C15 NpOs2: theory against experiment

Band gap. Calculations give 0.00 eV with PBEsol+SOC, 0.00 eV with WC, 0.00 eV with DFT-LDA, 0.00 eV with DFT (PBEsol), 0.00 eV with HSE06 hybrid DFT, 0.00 eV with DFT (PBE) and 0.00 eV with r2SCAN meta-GGA. Measurements give 0 eV (a metal, no gap).

Lattice constant a. Calculations give 7.441 Å with DFT (PBEsol). Measurements give 7.528 Å (cubic Laves phase (MgCu2 type)).

Volume. Calculations give 17.96 Å³/atom with r2SCAN meta-GGA, 16.83 Å³/atom with DFT-LDA, 17.92 Å³/atom with HSE06 hybrid DFT, 17.17 Å³/atom with DFT (PBEsol), 17.83 Å³/atom with DFT (PBE) and 17.74 Å³/atom with MACE-MPA-0 (machine-learned potential). Experiment gives 17.78 Å³/atom (diffraction).

Net moment. Calculations give 0.002 μB/atom with PBEsol+SOC, 0 μB/atom with DFT-LDA, 0 μB/atom with WC, 1.04 μB/atom with r2SCAN meta-GGA, 0 μB/atom with DFT (PBEsol), 0 μB/atom with HSE06 hybrid DFT and 0 μB/atom with DFT (PBE). Measurements give 0.147 μB/atom (extrapolated to zero field, by magnetisation measurements, on a polycrystal), 0.13 μB (saturation moment per atom, Laves) and 0.1467 μB (saturation moment per atom, bulk magnetization).